beta-Si3N4 (No. 176), [0001]–[1-100] shear strain: +1.12% by DFT (r2SCAN) (remark: without LO-TO splitting) => highest Γ-point phonon frequency 1069 cm-1 [observed: unstrained Si3N4 (P63/m): highest zone-centre phonon = 1047 cm⁻¹ (Raman)]
HfPtSi (No. 216) by DFT (PBEsol) (remark: without LO-TO splitting) => highest Γ-point phonon frequency 264 cm-1
ZrSSe (Pmn21) by rVV10 (remark: without LO-TO splitting) => highest Γ-point phonon frequency 305 cm-1
AuAgIn4 (No. 123) by SevenNet-l3i5 (machine-learned potential) (remark: without LO-TO splitting) => highest Γ-point phonon frequency 119 cm-1
TiZr2Ru (I4/mmm) by PET-MAD-S 1.6 (machine-learned potential) (remark: without LO-TO splitting) => highest Γ-point phonon frequency 240 cm-1
KInSTe (No. 9), lattice fixed to that of AgInSTe by hybrid DFT (HSE06) (remark: without LO-TO splitting) => highest Γ-point phonon frequency 359 cm-1
Y6P3TeS2 (C2/m) by PET-OMAD-S (machine-learned potential) (remark: without LO-TO splitting) => highest Γ-point phonon frequency 357 cm-1
NiCu3Ag2 (No. 164) by hybrid DFT (HSE06) (remark: without LO-TO splitting) => highest Γ-point phonon frequency 253 cm-1
YScSn (No. 129) by HSEsol (remark: without LO-TO splitting) => highest Γ-point phonon frequency 250 cm-1
HfZrSnS6 (R3), at 2 GPa by PET-OMAD-S+D3(BJ) (machine-learned potential) (remark: without LO-TO splitting) => highest Γ-point phonon frequency 342 cm-1
GaAl2P3 (Imm2), at 2 GPa by DFT (PBEsol) (remark: without LO-TO splitting) => highest Γ-point phonon frequency 453 cm-1
V4ZnInN2 (No. 187) by DFT (PBEsol) (remark: without LO-TO splitting) => highest Γ-point phonon frequency 644 cm-1
Cd6MgTe7 (No. 160) by DFT (PBEsol) (remark: without LO-TO splitting) => highest Γ-point phonon frequency 263 cm-1
Ca2BiIO6 (No. 146) by DFT (r2SCAN) (remark: without LO-TO splitting) => highest Γ-point phonon frequency 655 cm-1
Y2C electride, [11-20]–[1-100] shear strain: +3% by DFT (PBEsol) (remark: without LO-TO splitting) => highest Γ-point phonon frequency 402 cm-1
Ba2AgGa (No. 160) by DFT (r2SCAN) (remark: without LO-TO splitting) => highest Γ-point phonon frequency 146 cm-1
Cd3Zn3S2Te4 (No. 8), +1.5% (001) biaxial strain, out-of-plane dimension fixed by PET-OMAD-S (machine-learned potential) (remark: without LO-TO splitting) => highest Γ-point phonon frequency 265 cm-1
InAlPSb (No. 160), uniaxial strain ε = +1.2% along [1-100] by DFT (r2SCAN) (remark: without LO-TO splitting) => highest Γ-point phonon frequency 425 cm-1
YScGe2O7 (No. 5), -2.4% (001) biaxial strain, out-of-plane dimension fixed by DFT (PBEsol) (remark: without LO-TO splitting) => highest Γ-point phonon frequency 911 cm-1
Ge3S4Se2 (No. 156) by rVV10 (remark: without LO-TO splitting) => highest Γ-point phonon frequency 358 cm-1
GaIn3As2PSb (No. 8) by PET-OMat-S (machine-learned potential) (remark: without LO-TO splitting) => highest Γ-point phonon frequency 279 cm-1
AgGaPH (No. 156) by DFT (PBEsol) (remark: without LO-TO splitting) => highest Γ-point phonon frequency 1328 cm-1
CaP2O6 (C2/m) by hybrid DFT (HSE06) (remark: without LO-TO splitting) => highest Γ-point phonon frequency 1295 cm-1
ScAuAg (No. 107), uniaxial strain ε = +2% along [110] by PET-MAD-S 1.6 (machine-learned potential) (remark: without LO-TO splitting) => highest Γ-point phonon frequency 218 cm-1
B3As2Sb (No. 115) by PET-MAD-S 1.6 (machine-learned potential) (remark: without LO-TO splitting) => highest Γ-point phonon frequency 734 cm-1
K3F2Br (No. 71), uniaxial strain ε = +1.5% along [100] by DFT (r2SCAN) (remark: without LO-TO splitting) => highest Γ-point phonon frequency 234 cm-1
PdAu2Zn2 (No. 166) by HISS (remark: without LO-TO splitting) => highest Γ-point phonon frequency 178 cm-1
MoCu2 (No. 15) by r²SCAN+rVV10 (remark: without LO-TO splitting) => highest Γ-point phonon frequency 272 cm-1
Ti2SSe2Te (No. 156), lattice fixed to that of Hf2SSe2Te by rVV10 (remark: without LO-TO splitting) => highest Γ-point phonon frequency 270 cm-1
K2ZrH6 (No. 189) by DFT (PBEsol) (remark: doubtful: two programs disagree under PBEsol; without LO-TO splitting) => highest Γ-point phonon frequency 1370 cm-1
LaCuZnGa2 (No. 119) by DFT (r2SCAN) (remark: without LO-TO splitting) => highest Γ-point phonon frequency 207 cm-1
AlGa4P4Sb (No. 160) by PET-MAD-S 1.6 (machine-learned potential) (remark: without LO-TO splitting) => highest Γ-point phonon frequency 413 cm-1